| Crystal | Symmetry | Case | measured | Functional | Remark | Result |
|---|---|---|---|---|---|---|
| ordered Ga₁.₅Al₀.₅NP | Cm, no. 8 | - | - | PET-OMat-S (machine-learned potential) | - | volume 15.7 Å^3/atom |
| HfVAlC | P-3m1 | P-3m1 order with 0% unlike pairs | - | r2SCAN meta-GGA | - | calculated bandgap energy 0.00 eV |
| ordered Si₀.₅Sn₀.₅ | P3m1, no. 156 | - | - | DFT-LDA | - | C44 29.90 GPa; isotropic Poisson ratio (VRH) 0.257; empirically estimated Vickers hardness 5.623 GPa; longitudinal wave speed c_L in a polycrystal 4.986 km/s; transverse sound velocity v_t of the polycrystalline aggregate 2.852 km/s; Debye temperature derived from elastic moduli 316.0 K |
| Cr2 Na1 S4 | P2/m, no. 10 | - | - | DFT (PBE) | - | near-Fermi-level density of states (DOS, window half-width ≈ 0.2 eV) 0.698 states/eV per atom; spin polarization near the Fermi level 97.61 %; max. atomic spin moment m_s 2.681 μB |
| Ga2 N1 P1 | P3m1, no. 156 | uniaxially strained by -1.2% along [0001] | - | PET-MAD-S 1.6 (machine-learned potential) | - | strain energy per atom 1.478 meV atom⁻¹; σ (uniaxial, tension positive) -2.650 GPa |
| LaAl2Ge2 | P-3m1 | - | - | DFT (PBE) | - | formation energy per atom -0.47 eV per atom |
| EuGaO3 | C2/m | +1.6% uniaxial strain along [100] | - | DFT (PBEsol) | - | total magnetic moment per atom 1.20 μB per atom |
| N3 Sc2 Y1 | P3̄m1, no. 164 | (0001) biaxial strain, ε = -1.6% | - | DFT (PBE) | without LO-TO splitting | highest optical phonon frequency at Γ 623 cm-1 |
| SiGe | Pm | -1% uniaxial strain along [001] | - | DFT (PBEsol) | - | strain energy per atom 0.977 meV atom⁻¹; σ (uniaxial, tension positive) -1.409 GPa |
| Ni3 Pd2 Pt1 Si3 | Pm, no. 6 | (001) biaxial strain, ε = -2% | - | r2SCAN+rVV10 | - | near-Fermi-level density of states (DOS, window half-width ≈ 0.2 eV) 0.205 states/eV per atom |
| W2S3Se | P3m1 | +3% uniaxial strain along [11-20], other dimensions held | - | PBE+D3(BJ) | - | mean nearest-neighbour distance 2.427 angstrom; shortest S nearest-neighbour distance 2.404 angstrom; longest S bond length in the first coordination shell 2.432 angstrom |
| V3 W1 | Fm3̄m, no. 225 | - | - | DFT (PBEsol) | - | calculated bandgap energy 0.00 eV |
| Cr3 O6 Ti1 | R3, no. 146 | - | - | PET-OMat-S (machine-learned potential) | without LO-TO splitting | highest optical phonon frequency at Γ 553 cm-1 |
| Au1 B2 Li1 Si2 | P3̄m1, no. 164 | - | - | DFT (PBEsol) | - | near-Fermi-level density of states (DOS, window half-width ≈ 0.2 eV) 0.158 states/eV per atom |
| Na1 Nb1 O3 | P4mm, no. 99 | - | Na1 Nb1 O3 (Pbcm): smallest direct gap 4.45 eV (295 K, spectroscopic ellipsometry) | DFT (PBEsol) | - | calculated smallest direct gap 2.587 eV |
| Sr3Ru2O7 | I4/mmm | - | - | DFT (PBEsol) | - | near-Fermi-level density of states (DOS, window half-width ≈ 0.4 eV) 0.484 states/eV per atom; spin polarization near the Fermi level -14.35 %; max. atomic spin moment m_s 1.134 μB |
| F6 Rb1 V1 | P4₂/mcm, no. 132 | - | - | r2SCAN meta-GGA | - | max. atomic spin moment m_s 0.000 μB |
| Hf2RuNi | P4/mmm | - | - | DFT-LDA | doubtful: it includes the strain energy of another functional's geometry | formation energy per atom -0.57 eV per atom |
| Al1 O3 Sc1 | C2/m, no. 12 | - | - | WC | doubtful | directional harmonic mean hole mass ⟨1/m_h*⟩⁻¹ 2.158 m_0 |
| Ir1 Ni3 Ti4 | P4/mmm, no. 123 | - | - | DFT (PBEsol) | - | formation energy per atom -0.50 eV per atom |
| Ga1 Lu2 Mg1 | Fm3̄m, no. 225 | - | - | DFT (PBEsol) | - | near-Fermi-level density of states (DOS, window half-width ≈ 0.2 eV) 0.587 states/eV per atom; average Fermi velocity 4.004 10⁵ m/s; G_H 34.36 GPa; polycrystalline Young's modulus (Hill) 87.06 GPa; C11 79.69 GPa; C12 53.56 GPa |
| Mg1 P1 Zn5 | P4/mmm, no. 123 | - | - | PET-OMat-S (machine-learned potential) | - | lowest q = 0 optical phonon frequency ν_opt (minus sign if imaginary) 64.16 cm-1 |
| Zr₂CS MAX phase | - | (112̄0) biaxial strain, ε = +1.2% | unstrained Zr2CS (211 MAX phase, hexagonal, P63/mmc): band gap 0 eV (metallic, no gap) | PW91 | - | calculated bandgap energy 0.00 eV |
| Cd1 Co1 O2 | R3̄m, no. 166 | - | - | PET-OMat-S (machine-learned potential) | - | volume 11.7 Å^3/atom |